Within rev-vdW-DF2, a sheet of SnBiSbTe4 (two layers, parallel, Te over Te) is found to have a calculated band gap of 0.63 eV. Within DFT-PBEsol, MgZnCd2O4 (space group P-4m2) (1 + 1 superlattice) is found to have an atomic volume of 13.9 Å³ per atom. Within DFT-PBEsol, MnCrN2F2 (space group Cmmm, orthorhombic) (1 + 1 superlattice) is found to have a magnetic moment of 0.83 μB/atom. B2PSb (space group R3m) was studied in revPBE, where its directionally averaged hole effective mass (harmonic mean) equals 0.257 mₑ. LaCeBr6 (space group P-6) was studied in MACE-MPA-0 (machine-learned potential), where its atomic volume equals 31.8 Å³ per atom. halite (NaCl) was studied in DFT-r2SCAN (remark: doubtful), where its atomic volume equals 21.8 Å³ per atom. As measured, it has a volume of 22.43 Å³/atom (diffraction). Within DFT (LDA), an atomically thin sheet of MoSeTe (two layers, turned 180°, Se over Te) is found to have a binding energy per unit area between the two layers of 0.098 J/m². An atomically thin sheet of Si3H (two layers, parallel, H over Si) was studied in rev-vdW-DF2, where its binding energy per unit area between the two layers equals 0.210 J/m².